DFT results

revPBE predicts that Ag2TaNbO6 (silver tantalum niobium oxide) (space group Amm2) has a shear modulus (Hill average) of 10.76 GPa and a Young's modulus (Hill average) of 30.33 GPa.

PET-MAD-S 1.6+D3(BJ) (machine-learned potential) gives Al2AsSb (space group P-4m2) a shear modulus (Hill average) of 33.44 GPa, a Young's modulus (Hill average) of 84.55 GPa, an elastic constant C11 of 110.0 GPa, an elastic constant C12 of 23.94 GPa, an elastic constant C13 of 44.84 GPa and an elastic constant C33 of 90.61 GPa.

PET-OMat-S (machine-learned potential) predicts that intermetallic Hf2Zr3Ga (space group P-6m2) has a shear modulus (Hill average) of 45.66 GPa, a Young's modulus (Hill average) of 118.0 GPa, an elastic constant C11 of 153.6 GPa, an elastic constant C12 of 66.21 GPa, an elastic constant C13 of 57.38 GPa and an elastic constant C33 of 185.2 GPa.

MACE-MPA-0 (machine-learned potential) gives SrSc2ZrO6 (strontium scandium zirconium oxide) (space group P2_1/c) a shear modulus (Hill average) of 39.30 GPa and a Young's modulus (Hill average) of 102.7 GPa.

DFT-PBE gives cubic tungsten trioxide a shear modulus (Hill average) of 125.9 GPa, a Young's modulus (Hill average) of 319.8 GPa, an energy relative to the P-421m structure of 27.41 meV/atom, a Poisson's ratio (Hill average) of 0.270 and a longitudinal speed of sound in a polycrystal of 7.654 km/s.

MACE-MPA-0 (machine-learned potential) predicts that YBa2NbO6 (yttrium barium niobium oxide) (space group P4/mmm) has a shear modulus (Hill average) of 65.29 GPa, a Young's modulus (Hill average) of 166.2 GPa, an elastic constant C11 of 242.5 GPa, an elastic constant C12 of 69.28 GPa, an elastic constant C13 of 63.75 GPa and an elastic constant C33 of 221.4 GPa. Experimentally, YBa2NbO6 (Fm-3m) has a Young's modulus of 217 GPa (nanoindentation).

SevenNet-l3i5 (machine-learned potential) gives Cu2SiO3 (space group Cmc2_1) a shear modulus (Hill average) of 17.51 GPa and a Young's modulus (Hill average) of 47.17 GPa.

PET-OMat-S (machine-learned potential) predicts that Al3PAsSb (space group P3m1) (cell parameters taken from Ga3PAsSb) has a shear modulus (Hill average) of 34.40 GPa, a Young's modulus (Hill average) of 86.72 GPa, an elastic constant C11 of 108.4 GPa, an elastic constant C12 of 34.76 GPa, an elastic constant C13 of 33.49 GPa and an elastic constant C33 of 123.5 GPa.

DFT-PBEsol gives pyrochlore Hg2Ta2O7 a shear modulus (Hill average) of 76.42 GPa, a Young's modulus (Hill average) of 199.2 GPa, an elastic constant C11 of 260.2 GPa, an elastic constant C12 of 122.8 GPa and an elastic constant C44 of 82.03 GPa.

DFT-PBE predicts that B2 IrAl (remark: doubtful: the smearing may have much effect on the result) has a shear modulus (Hill average) of 90.95 GPa, a Young's modulus (Hill average) of 241.3 GPa, an elastic constant C11 of 305.4 GPa, an elastic constant C12 of 194.5 GPa, a Poisson's ratio (Hill average) of 0.326 and a longitudinal speed of sound in a polycrystal of 5.157 km/s.

PET-OMat-S+D3(BJ) (machine-learned potential) predicts that TiZrS2Se2 (space group P3m1) has a shear modulus (Hill average) of 27.18 GPa, a Young's modulus (Hill average) of 66.57 GPa, an elastic constant C11 of 115.9 GPa, an elastic constant C12 of 28.14 GPa, an elastic constant C13 of 14.23 GPa and an elastic constant C33 of 50.65 GPa.

DFT-r2SCAN predicts that cubic perovskite BiGaO3 has a shear modulus (Hill average) of 107.4 GPa, a Young's modulus (Hill average) of 273.7 GPa, an elastic constant C11 of 335.5 GPa, an elastic constant C12 of 135.7 GPa and an elastic constant C44 of 112.6 GPa.